First-principles data

Task: estimate the r²SCAN+U result for LaFeO4 [I41/amd].
Answer: theoretical minimum direct band gap 0.77 eV

Q: What does HSE06+D3 give for alpha-BiI?
A: The theoretical minimum direct band gap is 1.08 eV, the density is 7.43 g/cm3 and the formation energy with respect to competing phases is 20 meV/atom.
In the lab, it shows a band gap of 0.17 eV (roughly, a direct gap, at 80 K, by angle-resolved photoemission, on a single crystal).

Task: estimate the hybrid DFT (HSE06) result for Li2GeBr4 [P4/mmm].
Answer: theoretical minimum direct band gap 0.55 eV

Task: estimate the r²SCAN+D4 result for NH4P4NH2I8 [P1].
Answer: theoretical minimum direct band gap 1.87 eV

Q: What does hybrid DFT (HSE06) give for Ca2CdTeO6 [P2_1/c]?
A: The theoretical minimum direct band gap is 3.77 eV.
Experimentally, it has a band gap of 3.9 eV (powder, diffuse reflectance).

Q: What does hybrid DFT (HSE06) give for SrHI [P4/nmm]?
A: The theoretical minimum direct band gap is 4.46 eV.

Task: estimate the hybrid DFT (HSE06) result for BaSrSiO4 [P3m1].
Answer: theoretical minimum direct band gap 5.92 eV

Q: What does hybrid DFT (HSE06) give for BaSi2O5 [Pmn2_1]?
A: The theoretical minimum direct band gap is 6.80 eV.